First-principles data

Q: What does r²SCAN give for YLuAl6 [P-6m2]?
A: The calculated band gap is 0.0 eV.

Task: estimate the HSE06 result for epsilon-Mn4N.
Answer: calculated band gap 0.0 eV

When unstrained BN (hexagonal, P63/mmc) is measured, the band gap is 5.9 eV (direct).
Task: estimate the HSE06 result for h-BN [P63/mmc] (+2.4% biaxial strain in the (0001) plane).
Answer: calculated band gap 5.4 eV

Task: estimate the revPBE0+SOC result for ordered Cs0.5K0.5RbTe [P-3m1, trigonal].
Answer: calculated band gap 3.1 eV

As measured, NbP (I41md) has a band gap of 0 eV (a metal, no gap).
Task: estimate the PBEsol+DMFT result for NbP [Cmcm, orthorhombic].
Answer: calculated band gap 0.0 eV

Q: What does WC give for Ag6Al [C2/m, monoclinic]?
A: The calculated band gap is 0.0 eV.

Task: estimate the HSE06 result for GaBP2 [P3m1] (-1.5% biaxial strain in the (0001) plane).
Answer: calculated band gap 0.7 eV

Q: What does r2SCANh give for Pb2CdSn2S5 [R-3m, rhombohedral] (+1.5% biaxial strain in the (0001) plane, other dimensions held)?
A: The calculated band gap is 0.9 eV.

Task: estimate the HISS result for ordered GaP0.4As0.4Sb0.2 [R3m, rhombohedral].
Answer: calculated band gap 1.0 eV

Q: What does r²SCAN give for ordered In0.2Ga0.8P0.4As0.6 [R3m, rhombohedral] (at 1 GPa)?
A: The calculated band gap is 1.1 eV.

Measurements on unstrained MgTe (zincblende, F-43m) find a band gap of 3.4 eV (direct, low temperature).
Task: estimate the GW (G0W0@r2SCAN) result for zinc-blende MgTe (+1% uniaxial strain along [001]).
Answer: calculated band gap 4.0 eV

Q: What does N12-SX give for ordered InTa0.5Nb0.5O4 [P2, monoclinic]?
A: The calculated band gap is 5.1 eV.